Computed values

| Crystal | Space group | System | Method | Result | measured |
|---|---|---|---|---|---|
| TaTi3Si4 | Pmmm | -1.6% uniaxial strain along [100] | DFT-PBEsol | lattice constant a 3.497 Å; lattice constant b 4.325 Å; lattice constant c 7.617 Å; density 6.297 g/cm³; mean distance to the nearest neighbour 2.577 Å; shortest distance from Ti to its first shell of neighbours 2.558 Å | - |
| CdI2-type NiO<sub>2</sub> | - | - | PBE+D3(BJ) | lattice constant a 2.818 Å; density 4.985 g/cm³; mean distance to the nearest neighbour 1.881 Å; shortest distance from O to its first shell of neighbours 1.881 Å; longest distance from O to its first shell of neighbours 1.881 Å | - |
| SbSBr | No. 62 | - | PBE+D3(BJ) | lattice constant a 8.182 Å; lattice constant b 3.929 Å; lattice constant c 9.725 Å; density 4.965 g/cm³; mean distance to the nearest neighbour 2.656 Å | a = 8.2, b = 3.95, c = 9.7 Å (diffraction, on the paper's own axes), density = 4.94 g/cm³ (298 K, X-ray) |
| WMo<sub>2</sub>VS<sub>8</sub> | No. 44 | - | r2SCAN+D3(BJ) | lattice constant a 3.168 Å; lattice constant b 24.34 Å; lattice constant c 5.494 Å; density 5.354 g/cm³; mean distance to the nearest neighbour 2.378 Å; shortest distance from W to its first shell of neighbours 2.377 Å | - |
| SrZr3O6 | R32 | at 15 GPa | DFT-PBEsol | lattice constant a 5.822 Å; lattice constant c 12.25 Å; density 6.337 g/cm³; mean distance to the nearest neighbour 2.072 Å; shortest distance from O to its first shell of neighbours 2.014 Å; longest distance from O to its first shell of neighbours 2.178 Å | - |
| Ba<sub>2</sub>Pd<sub>7</sub>Hg<sub>3</sub>O<sub>14</sub> | No. 12 | - | DFT-PBE | lattice constant a 10.77 Å; lattice constant b 6.438 Å; lattice constant c 10.97 Å; density 8.054 g/cm³; mean distance to the nearest neighbour 2.092 Å; β of the conventional cell 90.65 ° | - |
| Co4NiSi10 | C2/m | -2.4% uniaxial strain along [010] | DFT-PBE | lattice constant a 12.64 Å; lattice constant b 3.706 Å; lattice constant c 9.356 Å; density 4.979 g/cm³; mean distance to the nearest neighbour 2.306 Å; shortest distance from Ni to its first shell of neighbours 2.329 Å | - |
| ordered Sn<sub>0.25</sub>Si<sub>0.25</sub>Ge<sub>0.5</sub> | No. 42 | +1% biaxial strain in the (001) plane | DFT-PBEsol | lattice constant a 4.168 Å; lattice constant b 9.984 Å; lattice constant c 10.19 Å; density 4.576 g/cm³; mean distance to the nearest neighbour 2.466 Å; shortest distance from Si to its first shell of neighbours 2.431 Å | - |
| Li<sub>2</sub>TaPO<sub>6</sub> | No. 148 | - | DFT-PBE | lattice constant a 4.933 Å; lattice constant c 12.98 Å; density 5.859 g/cm³; mean distance to the nearest neighbour 1.803 Å | - |
| ordered InP<sub>0.5</sub>As<sub>0.25</sub>Sb<sub>0.25</sub> | No. 6 | +1.5% uniaxial strain along [001] | DFT (r2SCAN) | lattice constant a 7.506 Å; lattice constant b 4.301 Å; lattice constant c 7.626 Å; density 5.156 g/cm³; mean distance to the nearest neighbour 2.613 Å; shortest distance from As to its first shell of neighbours 2.618 Å | - |
| PrCo8As5 | Pmmn, #59 | - | DFT-PBE | lattice constant a 3.701 Å; lattice constant b 10.90 Å; lattice constant c 9.676 Å | - |
| ordered ZnS<sub>0.5</sub>Se<sub>0.5</sub> | No. 31 | - | DFT-PBEsol | lattice constant a 3.877 Å; lattice constant b 6.724 Å; lattice constant c 6.364 Å; density 4.841 g/cm³; mean distance to the nearest neighbour 2.347 Å; shortest distance from Zn to another atom 2.317 Å | - |
| CrN | No. 139 | -2.4% biaxial strain in the (001) plane | DFT (LDA) | lattice constant a 2.776 Å; lattice constant c 4.043 Å; density 7.038 g/cm³; mean distance to the nearest neighbour 1.963 Å; shortest distance from N to its first shell of neighbours 1.963 Å; longest distance from N to its first shell of neighbours 2.022 Å | unstrained CrN (fcc, Fm-3m): density = 6.12 g/cm³ |
| Sr<sub>2</sub>PtO<sub>2</sub>S<sub>2</sub> | No. 44 | +1% uniaxial strain along [001] | DFT-PBE | lattice constant a 4.118 Å; lattice constant b 4.591 Å; lattice constant c 14.30 Å; density 5.730 g/cm³; mean distance to the nearest neighbour 2.291 Å; shortest distance from O to its first shell of neighbours 2.056 Å | - |
| TiPt7Si5Ge3 | Pm | +0.75% uniaxial strain along [100] | DFT-PBEsol | lattice constant a 6.094 Å; lattice constant b 3.625 Å; lattice constant c 11.20 Å; density 11.89 g/cm³; mean distance to the nearest neighbour 2.459 Å; shortest distance from Pt to its first shell of neighbours 2.383 Å | - |
| MoSe<sub>2</sub> | - | two-dimensional structure | DFT (r2SCAN) | lattice constant a 3.319 Å; mean distance to the nearest neighbour 2.532 Å; height between the outermost atoms 3.311 Å; shortest distance from Se to its first shell of neighbours 2.532 Å; longest distance from Se to its first shell of neighbours 2.532 Å | - |